DFT results

MgCu2GeS2Te2 (space group Fmm2, #42)
functional: HSE06
calculated direct band gap: 1.105 eV

PbCdS2 (space group P4/mmm, #123)
functional: HSE06
remark: without LO-TO splitting
ω_max(Γ): 172 cm-1

WVNb (space group Imma, #74)
functional: LDA
density of states within about 0.2 eV of the Fermi energy: 0.485 states/eV per atom

Ni3B (space group R-3c, #167)
functional: rMS-RPBEl
mean atomic volume: 10 A^3/atom
experiment: Ni3B (Pnma): volume = 9.48 Å³/atom (293 K, diffraction)

monoclinic SiAs, at 3 GPa
functional: SCAN+rVV10
mean atomic volume: 21 A^3/atom

ordered Cd0.5Zn0.5S (space group P-4m2, #115), at 0.5 GPa
functional: PET-OMat-S (machine-learned potential)
mean atomic volume: 23 A^3/atom

AlInS3 (space group C2/m, #12)
functional: r²SCAN+D3(BJ)
me*: 0.30 m_e

GaLiTe2 (space group P3m1, #156), on the lattice of LiAlTe2
functional: r²SCAN+rVV10
calculated band gap Eg: 0.0 eV
experiment: unstrained GaLiTe2 (I-42d): band gap = 2.41 eV

rutile IrO2
functional: HISS+SOC
remark: without LO-TO splitting
ω_max(Γ): 819 cm-1
experiment: highest zone-centre phonon = 752 cm⁻¹ (rutile, Raman scattering)

Cu2CdTiS4 (space group I-42m)
functional: HISS+SOC
calculated band gap Eg: 2.2 eV

Cd2HgMgS4 (space group R3m)
functional: PET-OMat-S (machine-learned potential)
single-crystal elastic constant C44: 15.50 GPa
Poisson's ratio from the Hill-averaged bulk and shear moduli: 0.349
isotropic aggregate VP: 4.036 km/s
transverse elastic wave velocity in the polycrystal: 1.943 km/s
Debye temperature (elastic): 220.8 K

CaBa2Te3 (space group P-3m1, #164)
functional: PBEsol
Debye temperature (elastic): 191.9 K

Al3Ru2Mg (space group P4/mmm, #123)
functional: PBEsol
remark: without LO-TO splitting
ω_max(Γ): 419 cm-1

Zn2RuY2 (space group I4/mmm, #139)
functional: PET-OMat-S (machine-learned potential)
lowest zone-centre optic mode frequency (negative when imaginary): 75.64 cm-1

LiInS2 (space group Pmn21)
functional: rev-vdW-DF2
mean atomic volume: 23 A^3/atom
experiment: LiInS2 (Pna21): volume = 22.43 Å³/atom (diffraction)

Ru6YP4 (space group P-6m2, #187)
functional: r2SCAN
phonon-induced electrical resistivity parallel to the basal plane at room temperature: 65.81 μΩ·cm
c-axis resistivity due to electron-phonon scattering at room temperature: 20.35 μΩ·cm
e-ph coupling constant: 0.346
electronic MFP λe (T = 300 K): 6.283 nm